Simulation summary

| Formula | Space group | Case | Theory | Calculated smallest direct gap [eV] | observed |
|---|---|---|---|---|---|
| tin(IV) sulfide | I4̄2d, tetragonal | - | r2SCAN+D3(BJ) | 2.016 | SnS2 (P-3m1): smallest direct gap 2.88 eV (optical measurement) |
| BaPbHf₂O₆ | P4/mmm, tetragonal | shear strain of +5.4% between the [100] and [001] directions | HSE06@PBE | 4.825 | - |